Calculated properties

| Crystal | Symmetry | Case | experiment | Method | Remark | Result |
|---|---|---|---|---|---|---|
| magnesium aluminum oxide (Mg6AlO8) | Fm-3m | - | - | r2SCAN | - | calculated E_g 0.00 eV |
| ordered Ga0.5Al0.5Te | P-1 | - | - | r²SCAN+rVV10 | - | atomic volume 31.0 Å^3/atom |
| NiPt intermetallic | I4_1/amd | - | Ni0.5Pt0.5 (alloy, Fm-3m): ordered moment 0.28 μB (for Ni, magnetic diffuse neutron scattering); NiPt (disordered, Fm-3m): saturation moment per atom 0.25 μB (disordered, vibrating sample magnetometer) | r2SCAN | - | maximum atomic magnetic moment μ_max 0.90 μ_B; J_s 0.56 T; unsigned degree of spin polarisation at E_F 68 %; energy of the lowest non-ferromagnetic order relative to the ferromagnetic state 74 meV per magnetic atom |
| titanium tantalum phosphide (TiTaP2) | R-3m | - | - | r2SCAN | - | formation energy -0.58 eV atom⁻¹ |
| Zr5H6S4 | I4/mmm | - | - | r2SCAN | - | G 38 GPa; modulus of elasticity 103 GPa |
| TlB3O5 | P212121 | - | - | r2SCAN | - | volumetric mass density 4.75 g/cc; energy relative to the most stable decomposition products -6 meV/atom; atomisation energy per atom 6.21 eV atom⁻¹ |
| MgNiCrO4 | P4122 | - | - | r²SCAN+U | - | formation energy -2.10 eV atom⁻¹ |
| Cu3Sn | Cmcm | (001) surface | - | r2SCAN | - | WF 4.66 eV |
| AgHF2 | Pa-3 | - | - | r2SCAN | - | net spin moment 0.00 Bohr magnetons per atom |
| Sc2CSe | R-3m | (10-14) surface plane | - | r2SCAN | on (10−14), N next to Sc, H to C and Sc | DFT-r2SCAN reaction barrier for NH3 dissociation from the adsorbed molecular precursor 0.66 eV; NH3 dissociation TS energy (r2SCAN) -0.32 eV |
| platinum technetium sulfide (Pt15TcS16) | C2/m | - | - | r2SCAN | - | formation energy -0.45 eV atom⁻¹ |
| Cu3Hf2Ta2O12 | Pn-3 | - | - | r²SCAN+U | - | net spin moment 0.00 Bohr magnetons per atom |
| ordered ZnTe0.75Se0.25 | P-43m | - | - | r²SCAN+rVV10 | - | G 26 GPa; modulus of elasticity 68 GPa |
| lead terbium iodide (PbTb2I2) | P-3m1 | - | - | DD-r²SCANH | 4f levels left out | calculated E_g 0.39 eV |
| magnesium beryllium tin phosphide (MgBeSn2P4) | I-4 | - | - | r2SCAN | - | G 39 GPa; modulus of elasticity 99 GPa |
| lanthanum nickel nitride (La2NiN) | Cmcm | (010) surface plane | - | PET-MAD | - | E_ads(CH4, molecular) (MLIP energies and geometries) -0.36 eV |
| SrCaB10C4N4H6 | Cm | - | - | r2SCAN | - | volumetric mass density 2.40 g/cc; energy relative to the most stable decomposition products 75 meV/atom; atomisation energy per atom 5.60 eV atom⁻¹ |
| DyAgS2 | R-3m | P on S's site | - | r²SCAN, against HSE06's band edges | 4f levels left out | dopant acceptor ionisation energy from the valence-band edge 1.19 eV; deepest defect level measured from the nearest band edge 1.19 eV |
| KBa4AuS4 | I4/mmm | - | - | r2SCAN | - | atomic volume 33.5 Å^3/atom |
| aluminum niobium oxide (Al4Nb3O14) | P-1 | - | - | HSE06 | - | calculated E_g 4.02 eV |
| Co2SiP | P21/c | (210) surface | - | PET-MAD | - | E_ads(H2O, molecular) (MLIP energies and geometries) -0.87 eV |
| Ba12TiO8(O2)6 | I4/mmm | - | - | r2SCAN | - | calculated lowest direct bandgap 2.10 eV |
| Co4Ge3Sb6Se3 | R-3 | - | - | r²SCAN+rVV10 | - | B_0 92 GPa |
| Pb21CoV7O32(PO4)6 | R3 | - | - | HSE06 | - | calculated E_g 2.81 eV |
| La12AuTa3O28 | P2/m | (100) surface | - | r2SCAN | may be polar | surface formation energy 1.25 J m-2 |
| cesium silver protactinium telluride (Cs2AgPaTe4) | Fddd | - | - | r2SCAN | - | volumetric mass density 4.92 g/cc; energy relative to the most stable decomposition products 150 meV/atom; atomisation energy per atom 3.36 eV atom⁻¹ |
| lanthanum bismuth aluminum oxide (LaBiAl2O6) | R3 | (01-12) surface plane | - | r2SCAN | - | surface formation energy 1.32 J m-2 |
| Co3IrSb4S4 | R3 | - | - | r2SCAN | - | G 93 GPa; modulus of elasticity 222 GPa |
| GaSiAsSe | P-6m2 | - | - | HSE06+D3 | - | calculated lowest direct bandgap 2.12 eV; calculated band gap including spin-orbit coupling 1.00 eV; volumetric mass density 4.63 g/cc; energy relative to the most stable decomposition products 34 meV/atom |
| Na6Ca4(O2)(SO4)6 | P3 | - | - | r2SCAN | - | calculated E_g 4.59 eV |
| Sr10As2S7 | P2_1/c | - | - | HSE06 | - | calculated lowest direct bandgap 1.82 eV; calculated band gap including spin-orbit coupling 1.80 eV |
| nickel platinum silicide (Ni2PtSi6) | C2/c | (010) surface plane, sites: 2 | - | RPA, on RPBE's structures | - | ΔE_H* (RPA) 0.08 eV; CO adsorption energy (RPA) -0.94 eV; RPA adsorption energy of H relative to that of CO 1.03 eV |